Calculated properties

NaCl-type yttrium antimonide by DFT (PBE) -> mean atomic volume 29.9 A^3/atom [experiment: volume 29.28 Å³/atom (diffraction)]